Within HSE06@PBE, AlGaPAs (R3m, No. 160) is found to have a theoretical minimum direct band gap of 2.007 eV.
γ-Ge₃N₄ (Fd3̄m, No. 227) (uniaxial strain ε = +2% along [110]) was studied in PBE, where its volume per atom equals 10.4 A^3/atom.
When Si0.5Ge0.5 (diamond-type random alloy, Fd-3m) is measured, the highest zone-centre phonon is 490 cm⁻¹ (film, 300 K, Raman scattering). SiGe (R-3m) was studied in PET-OMAD-S (machine-learned potential) (remark: without LO-TO splitting), where its ω_max(Γ) equals 459 cm^-1.
AlB₄N₄P (R3m, No. 160) (+1.5% equibiaxial strain in (0001), other strain components zero) was studied in MACE-MPA-0 (machine-learned potential), where its E_strain equals 6.014 meV/atom and its ⟨σ∥⟩ (tension positive) equals 7.998 GPa.
TiZrSr₂O₆ (P4/mmm, No. 123) was studied in PBEsol, where its volume per atom equals 13.0 A^3/atom.
ordered SnSe₀.₂₅Te₁.₇₅ (P3m1, No. 156) was studied in rev-vdW-DF2, where its density ρ equals 6.462 g cm⁻³, its ⟨dNN⟩ equals 3.041 Å, its a equals 4.134 Å, its unit-cell edge length c equals 25.12 Å and its mean distance d_avg of the 6 nearest atoms from the Sn site equals 3.075 Å.
GeC₅ (P3m1, No. 156) (-1.2% equibiaxial strain in (0001)) was studied in PET-OMat-S (machine-learned potential), where its E_strain equals 4.226 meV/atom and its ⟨σ∥⟩ (tension positive) equals -7.449 GPa.
In experiments on unstrained NaBr (Fm-3m), the electronic permittivity is 2.6 and the refractive index is 1.609 (at 5000 nm). Within PBE, rock-salt NaBr (Fm-3m) (+1% uniaxial strain along [001]) is found to have a lowest zone-center optical phonon frequency (negative if imaginary) of 114.7 cm^-1, a relative permittivity εr (electronic contribution, averaged over directions) of 2.828, a directionally averaged long-wavelength refractive index of 1.682 and a birefringence n∥ − n⊥ relative to the optic axis of 0.000.
Within PET-OMat-S (machine-learned potential), WZrC₂ (P6̄m2, No. 187) (+1% equibiaxial strain in (0001)) is found to have an E_strain of 4.212 meV/atom and a ⟨σ∥⟩ (tension positive) of 5.678 GPa.
As measured, unstrained MnO (NaCl type, rhombohedrally distorted, R-3m) has an ordered moment of 4.7 μB (for Mn). MnO (R-3m) (-1% uniaxial strain along [11-20]) was studied in SCAN, where its hole eff. mass (directional harmonic avg.) equals 0.846 m_e and its highest spin moment of any atom equals 4.433 μB.
Within HSE06, a 2D sheet of WSSe (-1.5% in-plane biaxial strain) is found to have a theoretical electronic band gap of 2.31 eV.
Within PBE, ordered W₀.₅Mo₀.₅ (Ama2, No. 40) (+2.4% equibiaxial strain in (010)) is found to have a volume per atom of 16.5 A^3/atom.